DFT results

Within DFT (r2SCAN), Al5Ga3N8 in P-4 (-2.4% biaxial strain in the (100) plane) is found to have a calculated lowest direct band-gap energy E_dir of 3.766 eV.

Within PBE0, PbLa₂TiO₆ in R3̄, no. 148 is found to have a calculated lowest direct band-gap energy E_dir of 4.037 eV.

cubic SrHfO3 in Pm-3m (at 5 GPa) was studied in HSEsol, where its calculated lowest direct band-gap energy E_dir equals 5.553 eV. In the lab, SrHfO3 (Pnma) shows a band gap of 6.1 eV (film, spectroscopic ellipsometry).

Within hybrid DFT (HSE06), YScGaN₃ in P3m1, no. 156 (biaxial ε∥ = -3%, (0001) plane) is found to have a calculated lowest direct band-gap energy E_dir of 2.726 eV.

A 2D sheet of ZrS₂ was studied in hybrid DFT (HSE06), where its calculated lowest direct band-gap energy E_dir equals 2.605 eV.

SnGeSi4N8 in Pm (+3% uniaxial strain along [001], other dimensions held) was studied in HSE06@PBE, where its calculated lowest direct band-gap energy E_dir equals 3.945 eV.

InAlPAs in Pmm2, no. 25 was studied in HSE06@PBE, where its calculated lowest direct band-gap energy E_dir equals 1.558 eV.

Within DFT (r2SCAN), ScBa₂NbO₆ in P4/mmm, no. 123 is found to have a calculated lowest direct band-gap energy E_dir of 1.082 eV.